{"formula": "(HF)₂(OF₂)", "sg": "Cm", "xc": "r2SCAN+rVV10", "volume [Å³ per atom]": 12.3}
{"formula": "Cs₄CuAgP₂", "sg": "C2/m", "xc": "r2SCAN", "volume [Å³ per atom]": 34.1}
{"formula": "ZrSnO₄", "sg": "Pmn2₁", "xc": "r2SCAN+rVV10", "volume [Å³ per atom]": 12.4}
{"formula": "RbPb2Cl5", "sg": "I4/mcm", "xc": "r2SCAN+rVV10", "volume [Å³ per atom]": 27.8}
{"formula": "PbBO₂F", "sg": "P2₁", "xc": "r2SCAN", "volume [Å³ per atom]": 14.5}
{"formula": "NaSn₂S", "sg": "R-3m", "xc": "r2SCAN+rVV10", "volume [Å³ per atom]": 30.2}
{"formula": "Sc2ReTc3", "sg": "P63/mmc", "xc": "r2SCAN", "volume [Å³ per atom]": 16.9}
{"formula": "L10 PtZn", "sg": "P4/mmm", "xc": "r2SCAN+rVV10", "volume [Å³ per atom]": 14.0, "experimental value": "volume = 14.40 Å³/atom (diffraction)"}
{"formula": "TcIr₇", "sg": "Fm-3m", "xc": "r2SCAN", "volume [Å³ per atom]": 14.2}
{"formula": "K₄OI₂", "sg": "I4/mmm", "xc": "r2SCAN+rVV10", "volume [Å³ per atom]": 33.6}
{"formula": "CsCuF₄", "sg": "P4/mbm", "case": "non-spin-polarized", "xc": "r2SCAN+rVV10", "volume [Å³ per atom]": 16.1}
{"formula": "RhI2Cl", "sg": "C2/m", "xc": "r2SCAN+rVV10", "volume [Å³ per atom]": 29.6}
{"formula": "Cd3Si8C8", "sg": "P-3m1", "xc": "r2SCAN", "volume [Å³ per atom]": 12.2}
{"formula": "BiSbCl4", "sg": "P1", "xc": "r2SCAN+rVV10", "volume [Å³ per atom]": 29.1}
{"formula": "scandium carbodiimide", "sg": "C2/m", "xc": "r2SCAN+D4", "volume [Å³ per atom]": 13.3}
{"formula": "BiHg₂F₅", "sg": "Cm", "xc": "r2SCAN", "volume [Å³ per atom]": 17.7}